PBEsol predicts that AlBN2 (space group R3m) (+1% biaxial strain in the (0001) plane) (remark: without LO-TO splitting) has a highest Γ-point phonon frequency of 1019 cm^-1.
SevenNet-l3i5+D3(BJ) (machine-learned potential) gives the copper indium aluminum oxide Cu2InAlO4 (space group Imm2) (biaxial ε_∥ = -2%, (100) plane) a volume of 12 Å³ per atom.
GLLB-SC gives the scandium gallium aluminum nitride ScGaAl2N4 (space group P-42m) ([001], [100] shear strain component = +2.25%) a m_e* of 0.30 m_e.
MACE-MPA-0+D3(BJ) (machine-learned potential) gives Sn4S5Se3 (space group Pm) (Pm order with 46% unlike pairs) a volume of 23 Å³ per atom.
PBE predicts that calcite-type VBO3 (space group R-3c) (+0.5% biaxial strain in the (0001) plane) has a lattice parameter along the a axis of 4.661 angstrom, a unit-cell edge length c of 14.59 angstrom, a density ρ of 3.983 g cm⁻³, a mean NN distance of 1.520 angstrom, a shortest B–neighbor distance in the first coordination shell of 1.389 angstrom and a first-shell B bond distance (max.) of 1.389 angstrom. Measurements on unstrained VBO3 (R-3c) find a = 4.573, c = 14.32 Å (diffraction).
PBE predicts that Mg2LiIr3In2 (space group P-4m2) has an enthalpy of formation of -0.3 eV/atom.
LDA gives L12 yttrium trialuminide (space group Pm-3m) a frequency of the lowest Γ-point optical mode (negative values denote imaginary frequencies) of 184.2 cm^-1.
SevenNet-l3i5 (machine-learned potential) gives Ga2AlInS6 (space group Cm) an enthalpy of formation of -0.7 eV/atom.
PBEsol predicts that the titanium tin oxide TiSnO4 (space group F-43m) has a frequency of the lowest Γ-point optical mode (negative values denote imaginary frequencies) of -53.54 cm^-1 and a mean high-frequency relative permittivity of 2.587.
PBE predicts that the strontium hafnium ruthenium oxide Sr2HfRuO6 (space group P4/mcc) has a lattice parameter along the a axis of 5.683 angstrom, a unit-cell edge length c of 8.161 angstrom, a density ρ of 6.939 g cm⁻³, a mean NN distance of 2.144 angstrom, a shortest Ru–neighbor distance in the first coordination shell of 2.006 angstrom and a first-shell Ru bond distance (max.) of 2.040 angstrom.
PBE+U predicts that the titanium vanadium oxide TiVO4 (space group Cmmm) (biaxial ε_∥ = +0.8%, (100) plane) has a total magnetic moment per atom of 0.2 μB per atom.
PBE+D3 gives InGa3As3Sb (space group Cm) (+4.5% uniaxial strain along [001]) a strain energy per atom of 13.22 meV/atom and a uniaxial stress σ (positive in tension) of 3.622 GPa.
PW91 predicts that a 2D sheet of cobalt nickel oxide CoNiO4 (uniaxially strained by +2% along a shortest lattice vector) has a density of electronic states g(E) within roughly 0.2 eV on either side of the Fermi level of 0.422 states/eV per atom, a spin polarization near E_F of -93.18 % and a largest single-site spin moment (m_max) of 0.756 Bohr magnetons.
PET-OMat-S (machine-learned potential) gives the cesium silver chromium chloride Cs2AgCrCl6 (space group P-3m1) (-2% strain applied along the [11-20] axis) a volume of 31 Å³ per atom.
PET-OMAD-S+D3(BJ) (machine-learned potential) predicts that cadmium telluride (CdTe) (+0.5% strain applied along the [111] axis) has a strain energy per atom of 0.123 meV/atom and a uniaxial stress σ (positive in tension) of 0.234 GPa.
PBE gives the palladium chromium oxide PdCrO2 (space group C2/m) a lattice parameter along the a axis of 5.003 angstrom, a b of 2.976 angstrom, a unit-cell edge length c of 6.320 angstrom, a density ρ of 6.950 g cm⁻³, a mean NN distance of 1.993 angstrom and a β (conventional cell) of 104.8 °.